Computed values

- beta-PbO2 in P42/mnm, (110) surface, 10.6 Å film: HSE06 hybrid DFT ionization potential (IP) 8.0 eV
- In5Ga3P4As4 in Cm: HSE06 hybrid DFT mean bond length at the In site for 4-fold coordination 2.585 Å, mean bond length at the Ga site for 4-fold coordination 2.450 Å
- Al6AgSr in P4/mmm, Zn on the Ag site (Zn_Ag), 1 out of 4: r2SCAN meta-GGA substitution energy 0.2 eV
- ZrTiPd in P4/mmm: MVS density of states within about 0.2 eV of the Fermi energy 0.704 states/eV per atom
- Fe3RuTi4(110) surface in P4/mmm, 6.3 Å thick: DFT (PBEsol) γ_surf 2.9 J/m²
- H8CdCuO4Cl4 in P-1: r2SCAN meta-GGA maximum atom-resolved spin moment 0.668 μB
- Mg2In3 in R-3m: HSE06 hybrid DFT (remark: doubtful: it includes the strain energy of another functional's geometry) E_f -0.1 eV per atom
- MoWSi6C8 in Amm2: PBEsol+DMFT largest lasting magnetic moment of any d shell in the paramagnetic regime 1.125 μB, largest instantaneous d-shell moment m_inst 2.010 μB
- CoFe2Mn2 in R3m: r2SCAN meta-GGA density of states within about 0.2 eV of the Fermi energy 1.501 states/eV per atom, shear modulus (VRH average) 157.3 GPa, Young's modulus (Voigt–Reuss–Hill average) 403.4 GPa, stiffness matrix element C11 562.5 GPa, stiffness matrix element C12 217.3 GPa, stiffness matrix element C13 146.9 GPa
- PtTaSe2Te2 in Pm, sheet, N = 2 layers: r2SCAN+D3(BJ) (remark: doubtful) work function φ 4.5 eV
- IrLaGe2Si in I4mm: r2SCAN meta-GGA atomic volume 19 Å3/atom
- Ti4ZrHfN6 in P3m1, C on the N site (C_N) (site 2 of 6), 1 out of 24: DFT (PBEsol) density of states within about 0.4 eV of the Fermi energy 0.379 states/eV per atom
- ZrCu2S3(001) surface in C2/m, 6.4 Å thick: r2SCAN meta-GGA calculated direct band gap 0.621 eV
- CoRu5NbTa in P4/mmm, neutral Ru vacancy (V_Ru) (next to 4 Nb and 8 Ru), 32-atom supercell, referenced to the pure elements: r2SCAN meta-GGA formation energy 2.3 eV
- InAgAu(110) surface in I4mm, 4.5 Å thick: HSE06 hybrid DFT (remark: doubtful) density of states within about 0.2 eV of the Fermi energy 0.429 states/eV per atom
- Pt5Se9Te in P1, neutral Pt vacancy (site 2 of 5), 30-atom cell: rVV10 density of states within about 0.4 eV of the Fermi energy 0.396 states/eV per atom
- AlGa2Ti4Ge5 in C2, Hf on the Ti site (Hf_Ti) (12-fold site), 1 out of 16: DFT (PBEsol) density of states within about 0.4 eV of the Fermi energy 0.445 states/eV per atom
- TiPt2CuAl2 in P2/m, (110) surface, 3.8 Å film: DFT (PBEsol) (remark: doubtful) density of states within about 0.2 eV of the Fermi energy 0.830 states/eV per atom
- Ti2W in P-3m1, neutral Ti vacancy, 27-atom cell, Ti-rich: OFR2 (remark: doubtful: it includes the strain energy of another functional's geometry) formation energy 2.9 eV
- Cu8In in I4/mmm, (100) surface, 15.5 Å film: DFT-LDA (remark: doubtful) density of states within about 0.2 eV of the Fermi energy 0.334 states/eV per atom
- Pt5Se8Te2 in P3m1, I on the Se site (I_Se) (site 2 of 8), 1 out of 32: r2SCAN+D3(BJ) unit-cell parameter a 3.808 Å, lattice parameter c 25.90 Å, mean dopant–neighbour distance over the 3 closest atoms 2.731 Å, volumetric strain based on volume per atom 1.363 %
- CuYMg11 in C2/m, Li on the Mg site (Li_Mg) (next to 1 Cu, 9 Mg and 2 Y), 9.09% Li-doped: MS-B86bl density of states within about 0.4 eV of the Fermi energy 0.493 states/eV per atom
- TiCsO6I in P312: DFT (PBEsol) shear modulus (VRH average) 21.46 GPa, Young's modulus (Voigt–Reuss–Hill average) 56.64 GPa, stiffness matrix element C11 138.2 GPa, stiffness matrix element C12 78.68 GPa, stiffness matrix element C13 17.95 GPa
- vacancy-ordered double perovskite Rb2TeI6 in P4/mnc, neutral I vacancy (5-fold site), 36-atom cell: HSE06 hybrid DFT calculated largest gap near EF 1.321 eV, calculated highest occupied to lowest unoccupied eigenvalue gap 1.321 eV, cell spin magnetic moment 1 μB, maximum atom-resolved spin moment 0.415 μB [lab value: undoped Rb2TeI6 (P4/mnc): optical gap 1.46 eV (300 K, diffuse reflectance)]